| crystal | space group | system | functional | remark | result | measured |
|---|---|---|---|---|---|---|
| HfSSe | P2/m | - | PBE | - | theoretical widest gap near the Fermi level 0.446 eV; theoretical gap between filled and empty levels 0.446 eV | - |
| WMoS2Se2 | Pm | - | LDA | - | theoretical band gap 0.77 eV | WMoS2Se2 (alloy, P63/mmc): optical gap = 1.74 eV (nanostructure, UV-Vis absorbance) |
| Ag2S | Cmcm | (100) surface, t_film = 9.2 Å | r2SCAN+D3(BJ)-ATM | doubtful: it includes the strain energy of another functional's geometry | surface energy 0.39 J/m² | - |
| NbMoSe3Te | P3m1 | - | r2SCAN+D3(BJ) | - | density of states within about 0.4 eV of the Fermi level 0.427 states/eV per atom | - |
| Bi5SbTe9 | Cm | - | PBE+D3(BJ) | - | mean spacing of the layers 10.09 Å | - |
| Bi2Sb2Se3S3 | Cm | sheet, 2 layers | PBE+D3(BJ) | - | mean distance to the nearest neighbour 2.794 Å; height between the outermost atoms 16.12 Å; mean spacing of the layers 9.312 Å | - |
| alpha-GeSe | Pnma | sheet, 2 layers | PBE0@PBE | - | ionization energy 5.13 eV | GeSe (orthorhombic layered, Pnma): ionisation energy = 5.48 eV (XPS) |
| orthorhombic PtSi | Pnma | (100) surface, t_film = 5.7 Å | PBE | - | work function 5.11 eV | PtSi (Pnma): work function = 5.4 eV (approximate mid-value of reported values) |
| Ge3SnSi2N8 | R-3m | - | PBE | - | volume 10.2 Å³ per atom | - |
| KI | Pm-3m | (110) surface, t_film = 12.3 Å | PBE0@PBE | - | theoretical smallest direct gap 4.686 eV | bulk KI (rocksalt, Fm-3m): band gap = 6.3 eV (80 K, direct, Γ15(3/2)-Γ1 interband threshold, optical absorption) |
| BiSbSe3 | Pnma | - | PET-OMat-S (machine-learned potential) | - | volume 30.1 Å³ per atom | - |
| HfTiSi2 | P21/m | (010) surface, t_film = 5.6 Å | PBE | - | work function 3.95 eV | - |
| Cs2SiF6 | Fm-3m | - | r2SCAN | - | volume 19.5 Å³ per atom | volume = 19.52 Å³/atom (diffraction) |
| AlGaBP3 | Pm | - | PBE | - | density 3.163 g/cm³; mean distance to the nearest neighbour 2.161 Å; lattice constant a 6.420 Å; lattice constant b 3.635 Å; lattice constant c 9.022 Å; β of the conventional cell 91.47 ° | - |
| SnSSe | P2/m | nanosheet, thickness of 2 layers | PET-OMAD-S+D3(BJ) (machine-learned potential) | - | cleavage energy 0.57 J/m² | - |
| SnSb | I-4m2 | - | AM05 | - | density of states within about 0.2 eV of the Fermi level 0.520 states/eV per atom | - |
| NaLi3H4 | Pm-3m | - | r2SCAN | - | density 1.018 g/cm³; mean distance to the nearest neighbour 2.136 Å; lattice constant a 4.273 Å; mean distance from Na to its 6 nearest neighbours 2.136 Å; mean distance from Li to its 6 nearest neighbours 2.136 Å | - |
| La4Al3FeO12 | Im-3m | - | PBE | - | magnetic moment 0.05 μB per atom | - |
| α-Ga2O3 | R-3c | germanium-for-gallium substitution (Ge_Ga), with 12.5% germanium | PBE | - | lattice constant a 5.106 Å; lattice constant c 13.76 Å; mean distance from the doped site to its 6 nearest neighbours 2.055 Å; change in volume per atom 2.453 % | - |
| TiMoN | I-4m2 | (100) surface, t_film = 4.2 Å | LDA | - | work function 4.08 eV | - |
| MgZnF4 | Cmmm | - | SevenNet-l3i5+D3(BJ) (machine-learned potential) | - | formation energy -2.98 eV per atom | - |
| NaFeAs | P4/nmm | cadmium-for-sodium substitution (Cd_Na), 1 of 8 replaced | WC | doubtful: it includes the strain energy of another functional's geometry | substitution energy 0.91 eV | - |
| MnNiSeTe | P3m1 | - | PBE | - | volume 18.8 Å³ per atom | - |
| CsCrAs2Te7 | C2 | - | PW91 | - | magnetic moment 0.27 μB per atom | - |
| D1a WNi4 | - | - | LDA | - | theoretical band gap 0.00 eV | - |
| LiNiVO4 | Cmcm | mercury-for-lithium substitution (Hg_Li), 1 of 4 replaced | vdW-DF-C09 | - | net spin moment of the cell 7 μB; largest spin moment on one atom 1.443 μB | - |
| Cs2AlGaS4 | C2 | - | r2SCAN | - | formation energy -1.41 eV per atom | - |
| In2PSb | R3m | neutral antimony monovacancy (V_Sb) (site 1 of 2), supercell size: 32 atoms, reference: pure elements | MACE-MPA-0 (machine-learned potential) | - | formation energy 0.92 eV | - |
| InGa4As5 | I-4 | (100) surface, 4.6 Å film | PBEsol | - | mean distance to the nearest neighbour 2.542 Å; distance between the film's outermost nuclei 4.877 Å; shortest distance between two atoms 2.445 Å | - |
| TiWO5 | Pmn21 | (100) surface, t_film = 7.6 Å | WC | - | theoretical band gap 2.08 eV | - |
| antifluorite Li2Te | Fm-3m | (111) surface, 11.3 Å film | vdW-DF-cx | - | theoretical smallest direct gap 3.322 eV | - |
| Na4Li2CdBr8 | I4/mmm | - | PBEsol | - | volume 25.7 Å³ per atom | - |